Calculated properties

PBE+D3 run on β-Ge3N4 in P63/m, (0001) surface, 7.8 Å film finished: ionization potential = 5.73 eV
GGA-PBE run on SiGe3N4O2 in P1, no. 1 finished: electron effective mass = 0.37 m_e
PET-MAD-S 1.6 (machine-learned potential) run on rock-salt CaTe in Fm-3m finished: shear modulus (Hill average) = 26.51 GPa, Young's modulus (Hill average) = 65.25 GPa, elastic constant C11 = 89.06 GPa, elastic constant C12 = 16.06 GPa, elastic constant C44 = 21.35 GPa, Poisson's ratio (Hill average) = 0.231
GGA-PBEsol run on Ta6Mo(001) surface in C2/m, no. 12, 7.2-Å-thick slab finished: work function = 3.83 eV
r²SCAN run on D0a MoNi3(100) surface, 6.3-Å-thick slab finished: calculated band gap = 0.00 eV
GGA-PBE run on BaPtSb(11-20) surface in P-6m2, no. 187, 4.6-Å-thick slab finished: work function = 3.51 eV
GGA-PBE run on HfTi3Si4 in Pm, no. 6 finished: lattice constant a = 5.084 Å, lattice constant b = 3.685 Å, lattice constant c = 6.649 Å, β of the conventional cell = 90.51 °
GGA-PBE run on ScIn2AlN4 in Cm, no. 8 (remark: doubtful: it includes the strain energy of another functional's geometry) finished: formation energy = -0.65 eV/atom
GGA-PBE run on GeSi13 in R3m finished: lattice constant a = 3.880 Å, lattice constant c = 66.48 Å
PBE0@PBE run on Sb4S3Se3 in Pmn21 finished: calculated band gap = 2.17 eV [experiment: Sb4S3Se3 (alloy, Pnma): band gap = 1.33 eV (nanostructure, optical absorption)]
r²SCAN run on InGaAl4P4As2 in C2 finished: mean electronic relative permittivity = 8.404, long-wavelength refractive index (mean over directions) = 2.899
GGA-PBEsol run on PtNiCuAl3 in I4/mmm, no. 139, neutral Cu vacancy, 24-atom supercell finished: density of states within about 0.4 eV of the Fermi level = 0.303 states/eV per atom
GGA-PBE run on IrCuAl4 in R-3m, (11-20) surface, 8.3 Å film finished: density of states within about 0.2 eV of the Fermi level = 0.455 states/eV per atom
GGA-PBEsol run on orthorhombic MnCoSi in Pnma, (010) surface, 3.6 Å film finished: surface energy = 2.51 J/m2
GGA-PBE run on α-cristobalite SiO2(001) surface in P4_12_12, no. 92, 8.9-Å-thick slab finished: calculated band gap = 3.59 eV [experiment: bulk SiO2 (amorphous, fused silica): band gap = 8.9 eV]
SevenNet-l3i5 (machine-learned potential) run on La2OS2(010) surface in Pnma, no. 62, 8.1-Å-thick slab finished: surface energy = 0.83 J/m2